Computed values

r²SCAN run on Zn2InAl3O8 (space group R-3m, no. 166) finished: volume per atom = 10.2 Å³ per atom
Boltzmann equation in PET-MAD, on a structure that the potential relaxed and DFT didn't run on YHfCON3 (space group P-3m1, no. 164), temperature: 300 finished: average lattice thermal conductivity at 300 K from the Boltzmann transport equation with a machine-learned potential = 4.37 W/(m K), BTE-calculated κ_latt in the direction of easiest heat flow at 300 K (ML interatomic potential) = 5.32 W/(m K), smallest principal value of the MLIP-based BTE lattice thermal conductivity tensor at 300 K = 2.48 W/(m K), highest-to-lowest directional ratio of lattice thermal conductivity κ_l at 300 K obtained by solving the BTE with a machine learning potential (MLP) = 2.15, average lattice thermal conductivity without isotope scattering at 300 K from the Boltzmann transport equation with a machine-learned interatomic potential = 4.37 W/(m K), average phonon linewidth as a percentage of frequency at 300 K from a BTE calculation with a machine learning potential (MLP) = 3.37 %
r²SCAN run on Nb2RhB2 (space group P4/mnc, no. 128), spin-orbit: if heavy finished: electrical resistivity due to phonon scattering at 300 K in the direction of highest conductivity (r²SCAN plus any spin-orbit coupling correction) = 118.47 μΩ·cm, resistivity anisotropy ρ_max/ρ_min (r2SCAN, with any spin-orbit correction) = 1.00, phonon-limited resistivity at 77 K from the Ziman formula (r2SCAN, including any spin-orbit correction) = 15.78 μΩ·cm, temperature coefficient of resistivity (TCR) due to electron-phonon scattering at 300 K = 0.394 % per K, τ_Drude (300 K, r2SCAN, SOC-corrected where applicable) = 4.8 fs, ħω_p (r2SCAN, incl. any SOC correction) = 2.92 eV
r2SCAN+rVV10 run on NaLu6Sn2N9 (space group P-31m, no. 162) finished: B_0 = 179 GPa
r²SCAN run on TaMo8Fe(130) slab (space group P4/m, no. 83) finished: electron work function = 3.79 eV
r²SCAN run on YAuS2 (space group R-3m) finished: E_f = -1.51 eV/atom
Boltzmann equation in r2SCAN+U+rVV10, with Ge's mass set to 28.1 run on spinel Ni2GeO4, temperature: 300, mass of: Ge, mass: 28.1 (remark: without scattering by spins) finished: directionally averaged κ_L at 300 K from the r2SCAN+U phonon BTE with one element's mass altered = 36.47 W/(m K), phonon thermal conductivity κ_ph in the best heat-conducting direction at 300 K with the mass of one atomic species altered (Boltzmann transport, r2SCAN with a Hubbard U correction) = 36.47 W/(m K), r2SCAN+U BTE phonon thermal conductivity κ_ph in the direction of poorest heat conduction at 300 K, with one element's atomic mass changed = 36.47 W/(m K), max/min anisotropy of κ_lat at 300 K from the r2SCAN+U phonon BTE with mass substitution on one element = 1.00, average isotopically pure lattice thermal conductivity at 300 K (BTE, r2SCAN+U, atomic mass of one element modified) = 37.60 W/(m K), κ_lat(300 K) along the a axis from the BTE with r2SCAN+U force constants and mass substitution on one element = 36.47 W/(m K)
r²SCAN run on PbTh7O16(100) slab (space group Fm-3m, no. 225) finished: surface energy σ = 2.19 J/m^2
r2SCAN with independent particles and r2SCANh's gap, at 532 nm run on ZnTiMoO6 (space group R3, no. 146), gap: own, wavelength: 532, thickness: 500 finished: real part of the refractive index at 532 nm (provided the direct gap exceeds the photon energy) = 2.39, birefringence at 532 nm (if below the direct band gap) = 0.324
r2SCAN+U run on SrCrF4 (space group I4/mcm, no. 140) finished: mass per unit volume = 4.07 g cm⁻³, energy above the convex hull of competing phases = -6 meV atom⁻¹ [measured: SrCrF4 (I-4c2): density 4.07 g/cm³ (X-ray density, X-ray diffraction)]
r2SCAN+rVV10 run on KC4 (space group Immm, no. 71) finished: E_f = -0.03 eV/atom
r2SCAN+U run on MgMnF6 (space group R-3, no. 148), temperature: 300 (remark: without scattering by spins) finished: largest principal value of the r2SCAN+U BTE lattice thermal conductivity tensor at 300 K = 10.39 W/(m K), r2SCAN+U BTE mean phonon thermal conductivity at 300 K neglecting phonon-isotope scattering = 8.51 W/(m K), κ_L along a at 300 K (BTE, r2SCAN+U) = 7.55 W/(m K), lattice contribution to the thermal conductivity along b at 300 K (Peierls–Boltzmann equation, r2SCAN with a Hubbard U correction) = 7.55 W/(m K), r²SCAN+U Boltzmann transport lattice thermal conductivity κ_lat along [001] at 300 K = 10.39 W/(m K)
r²SCAN run on Zn4Be3Ge3O13 (space group P-43n, no. 218) finished: volume per atom = 11.5 Å³ per atom
r²SCAN run on HfTi2O(021) slab (space group Cmmm, no. 65) finished: surface energy σ = 2.12 J/m^2
r2SCAN+rVV10 run on ε-Cu3Sn (space group Pmmn, no. 59) finished: B_0 = 132 GPa [measured: bulk modulus 113.8 GPa (ultrasonic pulse-echo)]
derived from AMSET without the carriers' screening of phonons (r2SCAN's bands fitted to HSE06's, with spin-orbit coupling), and from the phonons' Boltzmann equation (r2SCAN+rVV10) run on Se2S (space group C2), temperature: 300 finished: n-type zT_max at 600 K with κ_lat extrapolated from 300 K = 0.61